DFT results

When cubic PbZrBa2O6 in Fm-3m, cubic is calculated with PET-OMat-S (machine-learned potential), the volume is 15.7 Å³/atom. When MgCdPb2O4 in Pm is calculated with MACE-MPA-0+D3(BJ) (machine-learned potential), the volume is 18.3 Å³/atom. When Pt4Si3Ge in Pm (-1.5% biaxial strain in the (001) plane) is calculated with r²SCAN, the volume is 15.2 Å³/atom. We ran GGA-PBE on hexagonal molybdenum phosphide (MoP) in P-6m2, hexagonal (ε_biax = -2% in the (10-10) plane) and found that its volume is 14.2 Å³/atom. In experiments on unstrained MoP (P-6m2), the volume is 14.35 Å³/atom (diffraction). We ran MACE-MPA-0+D3(BJ) (machine-learned potential) on trigonal PtTiS4 in P3m1, trigonal and found that its volume is 19.1 Å³/atom. When cubic CuTa in Pm-3m, cubic (CsCl-type input structure) is calculated with GGA-PBE, the volume is 15.2 Å³/atom. When trigonal AlGa2InSe4 in P3m1, trigonal (ε_biax = +1% in the (0001) plane) is calculated with PET-MAD-S 1.6+D3(BJ) (machine-learned potential), the volume is 25.9 Å³/atom. We ran GGA-PBE on trigonal SnEuNSb in P3m1, trigonal and found that its volume is 24.7 Å³/atom.